Computed values

At the HSE06 hybrid DFT level, InGaZnO₄ (space group R3m, No. 160) shows a calculated widest gap near the Fermi level of 3.019 eV and a calculated gap between filled and empty levels of 3.019 eV. In experiments on InGaZnO4 (R-3m), the band gap is 3.27 eV (powder, optical gap).